Calculated properties

I1 La1 Na2 O6 (#148), Ba dopant on a La site, 1 out of 7 by HSE06+SOC -> net magnetic moment of the simulation cell (spin only) 0.967 Bohr magnetons, largest atomic spin magnetic moment 0.047 Bohr magnetons
RbCaCl3 (rubidium calcium chloride) (#161), neutral Cl vacancy, 30-atom supercell by HSE -> calculated width of the largest electronic gap close to EF 4.390 eV, calculated HOMO-LUMO gap 0.952 eV, net magnetic moment of the simulation cell (spin only) 1 Bohr magnetons, largest atomic spin magnetic moment 0.045 Bohr magnetons
Cu2 Ir1 Mg1 (#123), neutral O in an interstitial position, 32-atom supercell by GGA-PBEsol -> density of electronic states g(E) within roughly 0.4 eV on either side of the Fermi level 0.470 states/eV per atom
Bi1 Pd2 (#189) by PET-MAD-S 1.6 (machine-learned potential) -> volume per atom 19 Å³/atom
ScTiCu4In2 (P4/mmm), neutral In vacancy (site 1 of 2), 32-atom cell, from the pure elements by GGA-PBEsol -> energy of formation 2.2 eV
In1 Se1 Tl1 (100) surface (#12), 16.2 Å thick layer by r²SCAN -> density of electronic states g(E) within roughly 0.2 eV on either side of the Fermi level 0.097 states/eV per atom
Ta2WB2 (P4/mbm), (100) surface, 15.2 Å film by r²SCAN -> density of electronic states g(E) within roughly 0.2 eV on either side of the Fermi level 0.375 states/eV per atom
Mg2ZnBN3 (I4/mmm) by DFT-LDA -> density of electronic states g(E) within roughly 0.4 eV on either side of the Fermi level 0.119 states/eV per atom
C3 Si2 Ti1 (#156) by DFT-LDA -> calculated width of the largest electronic gap close to EF 1.192 eV, calculated HOMO-LUMO gap 1.192 eV
Al1 In2 Zr1 (100) surface (#139), 6.2 Å thick layer by GGA-PBEsol -> specific surface energy 1.4 J/m2
As1 Cu1 Mg1, thin film exposing the (11-20) face, around 8 Å in thickness, indices relative to the ordered structure's axes, outermost Mg exchanged for Hg by HSE -> calculated Eg (direct) 0.779 eV
Mg1 Ni2 Sc3 (110) surface (#123), 8.9 Å thick layer by HSE (remark: doubtful: it includes the strain energy of another functional's geometry) -> specific surface energy 1.2 J/m2
ordered Ga0.6Al0.4N (#44), Cd dopant on a Ga site (site 1 of 2), 1 out of 15 by r²SCAN -> lattice parameter a 3.149 Å, lattice parameter b 15.84 Å, c-axis length 4.473 Å, average bond length at the dopant site (4 nearest neighbors) 2.168 Å, ΔV_atom/V_atom 1.535 %
Mo1 Ru5 Ta1 W1 (#8) by GGA-PBEsol -> bulk elastic modulus 304 GPa
O6 Th1 Ti1 Zr1 (010) surface (#8), 7.8 Å thick layer by GGA-PBEsol -> electron affinity (EA) 2.9 eV
TiAl (titanium aluminide) (#141), (001) face, 8.7 Å thick layer by r²SCAN -> mean nearest-neighbour (NN) spacing 2.717 Å, separation of the film's two opposite outermost atomic planes 6.509 Å, smallest interatomic separation 2.716 Å
SrSeO4 (strontium selenate) (#88), (001) face, 6.1 Å thick layer by HSE03 -> calculated Eg (direct) 5.537 eV
Pt4Ag5 (I4/mmm) by EAM (force field) -> bulk elastic modulus 152 GPa
Cr1 Mn1 V2 (110) surface (#225), 6.1 Å thick layer by r²SCAN -> mean nearest-neighbour (NN) spacing 2.434 Å, separation of the film's two opposite outermost atomic planes 3.995 Å, smallest interatomic separation 2.395 Å
AlCl3 (aluminium chloride) (#148) by DFT-LDA (remark: doubtful: it includes the strain energy of another functional's geometry) -> enthalpy of formation -1.8 eV/atom [experimental value: AlCl3 (C2/m): formation enthalpy -704.3 kJ/mol (298.15 K, evaluated thermochemical table)]
Ge2 Sc7 Te2 (#44) by GGA-PBEsol -> enthalpy of formation -0.9 eV/atom
Au1 Ca2 Pd1 (#65) by DFT-LDA -> density of electronic states g(E) within roughly 0.4 eV on either side of the Fermi level 0.456 states/eV per atom
Mo1 S8 Ti1 V2 (#25) by PBEsol+DMFT -> maximum dynamically screened moment of a d shell in the paramagnetic state 0.667 Bohr magnetons, maximum equal-time d-shell moment 1.833 Bohr magnetons
Ge2 La1 Pd1 (#63) by HSE (remark: doubtful: it includes the strain energy of another functional's geometry) -> enthalpy of formation -1.0 eV/atom
Sc3Rh2In3 (P-62m), Ir substituting for Rh, 1 in 6 by DFT-LDA -> density of electronic states g(E) within roughly 0.4 eV on either side of the Fermi level 0.625 states/eV per atom
SrHF (strontium hydride fluoride) (#129), Cl dopant on a F site, 1 out of 8 by r²SCAN -> lattice parameter a 4.202 Å, c-axis length 5.927 Å, average bond length at the dopant site (4 nearest neighbors) 2.723 Å, ΔV_atom/V_atom 5.860 %
Cl1 Mn1 S2 Sb1 (010) surface (#62), 7.5 Å thick layer by sX-LDA (remark: not the ground state) -> calculated band gap Eg 2.6 eV
Pt3Si (C2/m), Ir substituting for Pt (site 2 of 3), 1 in 24 by GGA-PBEsol -> density of electronic states g(E) within roughly 0.4 eV on either side of the Fermi level 0.376 states/eV per atom
Al4 Mn1 Pd3 (110) surface (#123), 4.2 Å thick layer by r²SCAN+SOC -> net magnetic moment μ 0.5 μB/atom
monoclinic zinc diarsenide, Li dopant on a Zn site (site 1 of 2), 1 out of 8 by r²SCAN -> lattice parameter a 9.413 Å, lattice parameter b 7.754 Å, c-axis length 7.816 Å, average bond length at the dopant site (4 nearest neighbors) 2.444 Å, ΔV_atom/V_atom -0.056 %
B2 Pt5 (#15) by PET-OMat-S (machine-learned potential) -> softest optical mode frequency at q = 0 (negative if unstable) 51.86 cm-1
Nb5 Se4 (#87), Pt dopant on a Nb site (12-fold site), Pt doping level: 20% by r²SCAN -> density of electronic states g(E) within roughly 0.4 eV on either side of the Fermi level 0.528 states/eV per atom